Calculated properties

## KCrSe2O8 in C2/m, #12
r2SCAN results
volume: 14.6 Å³/atom

## ordered BeSe0.5S0.5 in Pna2_1, #33
HSE06 results
volume: 15.6 Å³/atom

## PdRb2TeO5 in P2_1/m, #11
PBE results
volume: 22.7 Å³/atom

## PtK2S2 in Immm, #71
r2SCAN results
volume: 24.2 Å³/atom
expt.: volume 23.82 Å³/atom (diffraction)

## LaFe2Si2O8 in P1
r²SCAN+U results
volume: 13.5 Å³/atom

## AlB3O6 in C2/c, #15
r²SCAN+rVV10 results
volume: 9.0 Å³/atom

## EuSO4 in Cmcm, #63
PBE results
volume: 16.3 Å³/atom

## Ni3Nb in Pmmn, #59
PBE results
volume: 12.4 Å³/atom
expt.: volume 12.44 Å³/atom (diffraction)

## RbICl4 in I4/mcm, #140
r²SCAN+rVV10 results
volume: 31.6 Å³/atom

## Be6Os7U4 in Im-3m, #229
r2SCAN results
volume: 14.6 Å³/atom

## CuLaBaO4 in I4mm, #107, spin polarisation off
r2SCAN results
volume: 14.0 Å³/atom

## Ba3MnSe5 in I4/mcm
r²SCAN+rVV10 results
volume: 29.9 Å³/atom

## H7P3O5Cl2 in P1, #1
r²SCAN+D4 results
volume: 13.6 Å³/atom

## GdPtIn in P-62m
PBE results
volume: 22.6 Å³/atom

## Sr4OCl6 in P6_3mc, #186
r²SCAN+rVV10 results
volume: 25.1 Å³/atom
expt.: volume 25.33 Å³/atom (293 K, diffraction)

## epsilon-FeSi, spin polarisation off
r2SCAN results
volume: 10.7 Å³/atom

## CrLi3Cl6 in C2/m, #12
r²SCAN+U results
volume: 20.0 Å³/atom

## TaCCl in Pmmn, #59, spin polarisation off
r²SCAN+rVV10 results
volume: 18.3 Å³/atom

## SiPH6I in Pmn2_1, #31
r²SCAN+D4 results
volume: 18.2 Å³/atom

## Th2AcPS4 in I4/mcm, #140
r²SCAN+rVV10 results
volume: 24.1 Å³/atom

## HgPdS2 in I41/a
r²SCAN+rVV10 results
volume: 19.9 Å³/atom

## PbOs2O6 in P-31m
r2SCAN results
volume: 14.0 Å³/atom

## TaCsSe3 in P6_3/mmc, #194
r²SCAN+rVV10 results
volume: 29.8 Å³/atom

## NiRb3O4 in I-42m, #121
r2SCAN results
volume: 20.9 Å³/atom

## Ru2ThSi2 in I4/mmm, #139
r2SCAN results
volume: 17.3 Å³/atom

## PbYbLi2 in Fm-3m, #225
r²SCAN+rVV10 results
volume: 20.5 Å³/atom

## Ru3ReTa4 in Im-3m, #229
PBE results
volume: 16.1 Å³/atom

## Ru2SiS4 in Fd-3m, #227
r2SCAN results
volume: 16.9 Å³/atom

## Sc2C in P63mc
r²SCAN+rVV10 results
volume: 17.8 Å³/atom

## CrSbF8 in C2/m
r²SCAN+U results
volume: 16.0 Å³/atom

## TaHfAs in Pnma, #62
r2SCAN results
volume: 17.8 Å³/atom

## AuAgBr4 in C2/c, #15
rev-vdW-DF2 results
volume: 27.3 Å³/atom